DFT results

DFT-PBEsol predicts that HfMoO5 (space group C2/m) has an average volume per atom of 14 Å^3/atom.
MACE-MPA-0 (machine-learned potential) gives Pb$_2$ZrSnO$_6$ (space group P4/mmm) (pressure: 15 GPa) an average volume per atom of 13 Å^3/atom.
DFT-r2SCAN predicts that In$_4$PAsSb$_2$ (space group I-4) has an average volume per atom of 31 Å^3/atom.
DFT-PBEsol gives Ga$_2$PSb (space group R3m) an average volume per atom of 24 Å^3/atom.
DFT (LDA) gives zincblende CdSe (space group F-43m) an average volume per atom of 27 Å^3/atom. In experiments on CdSe (P63mc), the volume is 28.05 Å³/atom (diffraction).
DFT (LDA) gives LaCd$_4$ (space group I4/mmm) an average volume per atom of 24 Å^3/atom.
rigid-ion Morse (force field) predicts that SnGeSi$_2$O$_8$ (space group Cmm2) has an average volume per atom of 9 Å^3/atom.
DFT-PBEsol predicts that ScI$_3$O$_9$ (space group P6$_3$) has an average volume per atom of 15 Å^3/atom. Measurements on ScI3O9 (R-3) find a volume of 14.67 Å³/atom (diffraction).